Simulation summary

Calculations on SrSc$_{2}$Pt$_{3}$ [P4/mmm] with r2SCAN meta-GGA (remark: metallic, and in good metals electrons carry most of the heat) yield a bulk modulus divided by modulus of rigidity of 2.80, a longitudinal sound velocity of 3.79 km s⁻¹, a transverse speed of sound of 1.87 km s⁻¹, an average speed of sound of 2.10 km s⁻¹, a T$_{Debye}$ of 231 K and a minimum lattice thermal conductivity of 0.57 W/mK. Calculations on La$_{3}$SbN$_{2}$ [Pmmn] with r2SCAN meta-GGA yield a bulk modulus divided by modulus of rigidity of 2.24, a longitudinal sound velocity of 4.16 km s⁻¹, a transverse speed of sound of 2.20 km s⁻¹, an average speed of sound of 2.46 km s⁻¹, a T$_{Debye}$ of 252 K and a minimum lattice thermal conductivity of 0.56 W/mK. With r2SCAN meta-GGA, we obtain for Y8CoCu2 [C2/m] (remark: metallic, and in good metals electrons carry most of the heat) a bulk modulus divided by modulus of rigidity of 2.17, a longitudinal sound velocity of 4.00 km s⁻¹, a transverse speed of sound of 2.14 km s⁻¹, an average speed of sound of 2.39 km s⁻¹, a T$_{Debye}$ of 241 K and a minimum lattice thermal conductivity of 0.53 W/mK. With r2SCAN meta-GGA, we obtain for LaScTeO$_{6}$ [P$\bar{3}$1c] a bulk modulus divided by modulus of rigidity of 2.40, a longitudinal sound velocity of 6.25 km s⁻¹, a transverse speed of sound of 3.24 km s⁻¹, an average speed of sound of 3.62 km s⁻¹, a T$_{Debye}$ of 447 K and a minimum lattice thermal conductivity of 1.2 W/mK. With r2SCAN meta-GGA, we obtain for V$_{4}$C$_{3}$As [P6$_{3}$/mmc] (remark: metallic, and in good metals electrons carry most of the heat) a bulk modulus divided by modulus of rigidity of 1.59, a longitudinal sound velocity of 8.62 km s⁻¹, a transverse speed of sound of 5.04 km s⁻¹, an average speed of sound of 5.59 km s⁻¹, a T$_{Debye}$ of 765 K and a minimum lattice thermal conductivity of 2.2 W/mK. Calculations on lithium tetrachloroaluminate (LiAlCl$_{4}$) [P2$_{1}$/c] with r2SCAN meta-GGA yield a bulk modulus divided by modulus of rigidity of 1.53, a longitudinal sound velocity of 3.06 km s⁻¹, a transverse speed of sound of 1.81 km s⁻¹, an average speed of sound of 2.00 km s⁻¹, a T$_{Debye}$ of 205 K and a minimum lattice thermal conductivity of 0.44 W/mK. Calculations on ScMg [P4/nmm] with r2SCAN meta-GGA (remark: metallic, and in good metals electrons carry most of the heat) yield a bulk modulus divided by modulus of rigidity of 1.50, a longitudinal sound velocity of 6.13 km s⁻¹, a transverse speed of sound of 3.65 km s⁻¹, an average speed of sound of 4.04 km s⁻¹, a T$_{Debye}$ of 418 K and a minimum lattice thermal conductivity of 0.90 W/mK. With r2SCAN meta-GGA, we obtain for K$_{4}$W$_{2}$O$_{6}$S$_{2}$·3H$_{2}$O [C2/c] a bulk modulus divided by modulus of rigidity of 2.62, a longitudinal sound velocity of 3.30 km s⁻¹, a transverse speed of sound of 1.66 km s⁻¹, an average speed of sound of 1.86 km s⁻¹, a T$_{Debye}$ of 218 K and a minimum lattice thermal conductivity of 0.57 W/mK. With r2SCAN meta-GGA, we obtain for MnNiZn [Imm2] (remark: metallic, and in good metals electrons carry most of the heat) a bulk modulus divided by modulus of rigidity of 2.45, a longitudinal sound velocity of 5.14 km s⁻¹, a transverse speed of sound of 2.64 km s⁻¹, an average speed of sound of 2.96 km s⁻¹, a T$_{Debye}$ of 378 K and a minimum lattice thermal conductivity of 1.1 W/mK. With r2SCAN+rVV10, we obtain for Mg$_{2}$SnBi [P4/mmm] (remark: metallic, and in good metals electrons carry most of the heat) a bulk modulus divided by modulus of rigidity of 6.00, a longitudinal sound velocity of 3.12 km s⁻¹, a transverse speed of sound of 1.15 km s⁻¹, an average speed of sound of 1.31 km s⁻¹, a T$_{Debye}$ of 134 K and a minimum lattice thermal conductivity of 0.36 W/mK. With r2SCAN meta-GGA, we obtain for tin(IV) pyrophosphate (SnP$_{2}$O$_{7}$) [P$\bar{1}$] a bulk modulus divided by modulus of rigidity of 1.44, a longitudinal sound velocity of 4.86 km s⁻¹, a transverse speed of sound of 2.92 km s⁻¹, an average speed of sound of 3.23 km s⁻¹, a T$_{Debye}$ of 403 K and a minimum lattice thermal conductivity of 1.0 W/mK. With r2SCAN meta-GGA, we obtain for Y5Mg4Hf [P4/mmm] (remark: metallic, and in good metals electrons carry most of the heat) a bulk modulus divided by modulus of rigidity of 1.75, a longitudinal sound velocity of 4.38 km s⁻¹, a transverse speed of sound of 2.49 km s⁻¹, an average speed of sound of 2.77 km s⁻¹, a T$_{Debye}$ of 273 K and a minimum lattice thermal conductivity of 0.57 W/mK. With r2SCAN meta-GGA, we obtain for Sr$_{2}$CuFeO$_{3}$S [P4/nmm] a bulk modulus divided by modulus of rigidity of 1.83, a longitudinal sound velocity of 5.77 km s⁻¹, a transverse speed of sound of 3.24 km s⁻¹, an average speed of sound of 3.61 km s⁻¹, a T$_{Debye}$ of 438 K and a minimum lattice thermal conductivity of 1.1 W/mK. With r2SCAN meta-GGA, we obtain for YMg$_{2}$Rh [Cmcm] (remark: metallic, and in good metals electrons carry most of the heat) a bulk modulus divided by modulus of rigidity of 2.27, a longitudinal sound velocity of 4.81 km s⁻¹, a transverse speed of sound of 2.54 km s⁻¹, an average speed of sound of 2.83 km s⁻¹, a T$_{Debye}$ of 304 K and a minimum lattice thermal conductivity of 0.71 W/mK. With r2SCAN meta-GGA, we obtain for Sr$_{2}$In$_{2}$Sn$_{3}$ [C2/m] (remark: metallic, and in good metals electrons carry most of the heat) a bulk modulus divided by modulus of rigidity of 1.83, a longitudinal sound velocity of 3.39 km s⁻¹, a transverse speed of sound of 1.91 km s⁻¹, an average speed of sound of 2.12 km s⁻¹, a T$_{Debye}$ of 203 K and a minimum lattice thermal conductivity of 0.41 W/mK. With r2SCAN+U, we obtain for Tl2Ni(SeO4)2·6H2O [P21/c] a bulk modulus divided by modulus of rigidity of 3.04, a longitudinal sound velocity of 3.13 km s⁻¹, a transverse speed of sound of 1.50 km s⁻¹, an average speed of sound of 1.69 km s⁻¹, a T$_{Debye}$ of 223 K and a minimum lattice thermal conductivity of 0.68 W/mK. With r2SCAN+rVV10, we obtain for Na$_{3}$AlSe$_{3}$ [P2$_{1}$/c] a bulk modulus divided by modulus of rigidity of 2.36, a longitudinal sound velocity of 3.56 km s⁻¹, a transverse speed of sound of 1.85 km s⁻¹, an average speed of sound of 2.07 km s⁻¹, a T$_{Debye}$ of 212 K and a minimum lattice thermal conductivity of 0.48 W/mK. Calculations on Nd2Zr2O7 [Fd-3m] with r2SCAN meta-GGA yield a bulk modulus divided by modulus of rigidity of 1.86, a longitudinal sound velocity of 6.91 km s⁻¹, a transverse speed of sound of 3.87 km s⁻¹, an average speed of sound of 4.31 km s⁻¹, a T$_{Debye}$ of 532 K and a minimum lattice thermal conductivity of 1.4 W/mK. In the lab, it shows a Debye temperature of 514 K (pyrochlore, powder, calorimetric, heat capacity). Calculations on Na$_{3}$PaO$_{4}$ [Fmmm] with r2SCAN meta-GGA yield a bulk modulus divided by modulus of rigidity of 1.54, a longitudinal sound velocity of 4.93 km s⁻¹, a transverse speed of sound of 2.91 km s⁻¹, an average speed of sound of 3.22 km s⁻¹, a T$_{Debye}$ of 402 K and a minimum lattice thermal conductivity of 1.1 W/mK. With r2SCAN meta-GGA, we obtain for GaCr$_{2}$Ti$_{2}$S$_{8}$ [Imm2] a bulk modulus divided by modulus of rigidity of 1.72, a longitudinal sound velocity of 5.92 km s⁻¹, a transverse speed of sound of 3.39 km s⁻¹, an average speed of sound of 3.77 km s⁻¹, a T$_{Debye}$ of 421 K and a minimum lattice thermal conductivity of 1.0 W/mK. Calculations on NiPS$_{4}$ [P$\bar{1}$] with r2SCAN+rVV10 yield a bulk modulus divided by modulus of rigidity of 1.77, a longitudinal sound velocity of 3.45 km s⁻¹, a transverse speed of sound of 1.96 km s⁻¹, an average speed of sound of 2.18 km s⁻¹, a T$_{Debye}$ of 224 K and a minimum lattice thermal conductivity of 0.49 W/mK. Calculations on Sc$_{3}$MoC$_{3}$ [Cmcm] with r2SCAN meta-GGA (remark: metallic, and in good metals electrons carry most of the heat) yield a bulk modulus divided by modulus of rigidity of 1.71, a longitudinal sound velocity of 7.26 km s⁻¹, a transverse speed of sound of 4.16 km s⁻¹, an average speed of sound of 4.63 km s⁻¹, a T$_{Debye}$ of 571 K and a minimum lattice thermal conductivity of 1.5 W/mK. With r2SCAN+rVV10, we obtain for NiCoSe$_{4}$ [C2/m] (remark: metallic, and in good metals electrons carry most of the heat) a bulk modulus divided by modulus of rigidity of 2.38, a longitudinal sound velocity of 3.84 km s⁻¹, a transverse speed of sound of 1.99 km s⁻¹, an average speed of sound of 2.23 km s⁻¹, a T$_{Debye}$ of 254 K and a minimum lattice thermal conductivity of 0.64 W/mK. With r2SCAN meta-GGA, we obtain for Ca$_{3}$ZnGe$_{5}$O$_{14}$ [P321] a bulk modulus divided by modulus of rigidity of 2.84, a longitudinal sound velocity of 5.79 km s⁻¹, a transverse speed of sound of 2.84 km s⁻¹, an average speed of sound of 3.19 km s⁻¹, a T$_{Debye}$ of 411 K and a minimum lattice thermal conductivity of 1.2 W/mK.